{"formula": "NaLiSn4Cl10", "sg": "I422", "xc": "DFT (r2SCAN)", "computed lowest direct band-gap energy E_dir [eV]": 3.245}
{"formula": "Ba2HFBr2", "sg": "P-4m2", "xc": "PET-MAD-S 1.6 (machine-learned potential)", "K0 [GPa]": 36}
{"formula": "IrVTa5Sb", "sg": "Pmm2", "xc": "r²SCAN+rVV10", "computed electronic band gap [eV]": 0.00}
{"formula": "CoPt7", "sg": "I4/mmm", "case": "on the lattice of Rh7Co", "xc": "DFT (PBEsol)", "magnetization M [μ_B/atom]": 0.00}
{"formula": "1T-PdSe2", "case": "+1% uniaxial strain along [1-100]", "xc": "DFT (r2SCAN)", "D(E) averaged from about 0.2 eV below to about 0.2 eV above EF [states/eV per atom]": 0.373, "average Fermi velocity [10⁵ m/s]": 5.007, "strain energy [meV atom⁻¹]": 0.638, "uniaxial stress σ (positive in tension) [GPa]": 0.983}
{"formula": "Pd6NiBi", "sg": "P4/mmm", "case": "+1% uniaxial strain along [001]", "xc": "DFT (PBEsol)", "mean ε_trans [%]": -0.433}
{"formula": "SnTa2S2Se4", "sg": "P3m1", "xc": "TPSS", "D(E) averaged from about 0.2 eV below to about 0.2 eV above EF [states/eV per atom]": 0.538}
{"formula": "W3CP", "sg": "Cmcm", "xc": "DFT (r2SCAN)", "V/N [Å3/atom]": 12.8}
{"formula": "SbRhF6", "sg": "R-3", "xc": "hybrid DFT (HSE06)", "computed electronic band gap [eV]": 3.41}
{"formula": "B4Al2PSb5", "sg": "P3m1", "xc": "DFT (r2SCAN)", "V/N [Å3/atom]": 20.3}
{"formula": "RTP (TiRbPO5)", "case": "at 2.5 GPa", "xc": "DD-r²SCANH", "computed electronic band gap [eV]": 6.04, "experimental value": "TiRbPO5 (Pna21) at ambient pressure: optical gap = 3.35 eV (along b, polarized transmission)"}
{"formula": "KRbS", "sg": "Pnma", "xc": "DFT-LDA", "formation energy [eV/atom]": -1.18}
{"formula": "PbCu2Te3", "sg": "Imm2", "xc": "hybrid DFT (HSE06)", "V/N [Å3/atom]": 29.9}
{"formula": "Fe2Ru9Cu", "sg": "P4/mmm", "case": "+1.5% biaxial strain in the (001) plane, other dimensions held", "xc": "v2-sregTM", "magnetization M [μ_B/atom]": 0.10}
{"formula": "FeRuZrSi", "sg": "F-43m", "xc": "hybrid DFT (HSE06)", "computed lowest direct band-gap energy E_dir [eV]": 1.700}
{"formula": "GaAl2In3N5Sb", "sg": "Cm", "xc": "DFT (PBEsol)", "V/N [Å3/atom]": 15.8}
{"formula": "Mn6FeInO2", "sg": "Fm-3m", "case": "-2.4% biaxial strain in the (001) plane", "xc": "SevenNet-0 (machine-learned potential)", "strain energy [meV atom⁻¹]": 13.93, "avg. in-plane stress (+ = tension) [GPa]": -5.755}
{"formula": "C29H23OP", "sg": "Cc", "case": "at 1 GPa", "xc": "r²SCAN+D3(BJ)", "frequency of the lowest Γ-point optical mode (negative values denote imaginary frequencies) [cm⁻¹]": 34.19}
{"formula": "Ti4Zr2GeAs2", "sg": "Amm2", "case": "+3% biaxial strain in the (001) plane", "xc": "DFT (r2SCAN)", "maximum first-shell bond length around germanium [Å]": 3.006, "strain perpendicular to the (001) plane [%]": -2.388}
{"formula": "AlAsSSe3", "sg": "P1", "case": "+1.6% uniaxial strain along [010], other dimensions held", "xc": "DFT (r2SCAN)", "strain energy [meV atom⁻¹]": 0.699, "uniaxial stress σ (positive in tension) [GPa]": 0.514}
{"formula": "SnRhIrSc3", "sg": "I4/mmm", "xc": "DFT (r2SCAN)", "V/N [Å3/atom]": 18.8}
{"formula": "SiGe5", "sg": "P21/m", "xc": "DFT (PBEsol)", "remark": "doubtful: the gap is so narrow that the bands may be inverted", "electron effective mass [m_e]": 0.10}
{"formula": "Ga6As3P2Sb", "sg": "Cm", "case": "+3% uniaxial strain along [001]", "xc": "hybrid DFT (HSE06)", "remark": "doubtful", "refractive index at 589 nm": 4.420, "k (589 nm)": 0.888}
{"formula": "PtN2O2", "sg": "R-3m", "case": "-2.4% uniaxial strain along [1-100]", "xc": "rev-vdW-DF2", "V/N [Å3/atom]": 13.6}
{"formula": "WC", "sg": "P4/nmm", "case": "+0.75% biaxial strain in the (100) plane", "xc": "DFT (PBEsol)", "D(E) averaged from about 0.2 eV below to about 0.2 eV above EF [states/eV per atom]": 0.463, "average Fermi velocity [10⁵ m/s]": 7.342, "strain energy [meV atom⁻¹]": 1.946, "avg. in-plane stress (+ = tension) [GPa]": 4.153}
{"formula": "Ag3Pt3Ru2", "sg": "Pmm2", "xc": "DFT (PBEsol)", "computed electronic band gap [eV]": 0.00}
{"formula": "K2CaSe2", "sg": "P-3m1", "case": "-0.8% biaxial strain in the (10-10) plane", "xc": "DFT-LDA", "strain energy [meV atom⁻¹]": 0.498, "avg. in-plane stress (+ = tension) [GPa]": -0.344}
{"formula": "PdNi5Ge3", "sg": "Amm2", "xc": "DFT (PBEsol)", "computed electronic band gap [eV]": 0.00}
{"formula": "Sc4SbTeSeS", "sg": "P2/m", "xc": "DFT (PBEsol)", "formation energy [eV/atom]": -1.47}
{"formula": "LiAg3Cd2Ge2S4Se4", "sg": "C2", "xc": "SCAN0", "computed lowest direct band-gap energy E_dir [eV]": 2.198}
{"formula": "NbN", "sg": "Fm-3m", "case": "at 1.5 GPa", "xc": "DFT (PBEsol)", "computed electronic band gap [eV]": 0.00, "experimental value": "NbN (Fm-3m) at ambient pressure: band gap = 0 eV (a metal, no gap)"}
{"formula": "Sn3VS4Te4", "sg": "P3m1", "xc": "PET-OMat-S (machine-learned potential)", "remark": "doubtful: it includes the strain energy of another functional's geometry", "formation energy [eV/atom]": -0.23}